Calculated properties

crystal; space group; system; theory; remark; result; experimental value
BaReO3; Pm-3m; -; r2SCAN; -; a-axis lattice constant 4.032 Å; -
W2Mo2S5Se3; P3m1; -; r²SCAN+D3(BJ); -; "theoretical largest eigenvalue gap in the neighborhood of the Fermi level 0.594 eV; theoretical HOMO-LUMO gap 0.594 eV"; -
Pb2MoWO8; I-4; -; HSE06@PBE; -; theoretical energy gap 4.2 eV; -
In4Te3; R-3m; Sb substituting for In (next to 6 Te), 1 out of 16; r2SCAN; -; substitution energy 0.7 eV; -
TiMoCoAl5; P4/mmm; neutral Ti vacancy, supercell of 32 atoms; PBE; -; DOS near EF (about ±0.4 eV) 0.668 states/eV per atom; -
InAl5As6; P-3m1; -; PBEsol; -; DOS near EF (about ±0.4 eV) 0.304 states/eV per atom; -
Sr3SnHfTiO9; Amm2; -; r2SCAN; doubtful; conduction-band effective mass 2.18 m_e; -
CrBr2; C2/m; sheet, 1 layer; LDA; not the ground state; net spin moment 1.3 μ_B/atom; -
WSeTe; P6_3mc; 2D form, 2L; LDA; doubtful; CBM depth below vacuum 4.8 eV; -
In2PSb; R3m; -; PET-OMAD-S (machine-learned potential); -; atomic volume 30 Å³ per atom; -
LaNiAlSb; Pmn2_1; -; LDA; -; DOS near EF (about ±0.2 eV) 0.737 states/eV per atom; -
MnP-type PdSi; Pnma; -; PBE; -; atomic volume 15 Å³ per atom; volume = 14.51 Å³/atom (diffraction)
Na2AgCu3Cl6; P31m; -; PET-OMat-S (machine-learned potential); -; incompressibility 32 GPa; -
TiSn2S6; P-3m1; vanadium substituting for Ti, 1 out of 4; PBE+D3(BJ); doubtful; net spin magnetisation per cell 1 μB; -
ZrTi3N4; P4/mmm; -; PBE; doubtful: it includes the strain energy of another functional's geometry; heat of formation -1.9 eV/atom; -
Ti2CN; R-3m; neutral N vacancy, 28 atoms per supercell, pure elements as reference; r2SCAN; -; formation enthalpy 2.8 eV; -
Al2CS; R3m; P substituting for C, 1 out of 7; PBE; doubtful: it includes the strain energy of another functional's geometry; substitution energy -0.7 eV; -
HfZrO4; P2_1/m; (010) face, 3.6 Å thick film; HSE06@PBE; -; theoretical energy gap 5.6 eV; -
Li2Ag5; C2/m; (100) surface, 14.6 Å film; PET-OMAD-S (machine-learned potential); -; E_surf 1.0 J/m²; -
Ta2MoCN2; Amm2; (010) face, 13.6 Å thick film; PBEsol; -; DOS near EF (about ±0.2 eV) 0.492 states/eV per atom; -
Li3As; P6/mmm; neutral Li vacancy (6-fold site), supercell of 32 atoms; PBE; -; "average outward breathing displacement of the defect's nearest neighbours -0.094 Å; maximum host-atom displacement 0.288 Å"; -
tetradymite (Bi2Te2S); R-3m; sheet, 2 layers; r²SCAN+rVV10; -; ionization potential (IP) 5.4 eV; -
SrSi; -; (100) film, about 9 Å thick; LDA; -; DOS near EF (about ±0.2 eV) 0.670 states/eV per atom; -
GeSiO4; Pmn2_1; (100) face, 8.3 Å thick film; LAK; -; ionization potential (IP) 7.3 eV; -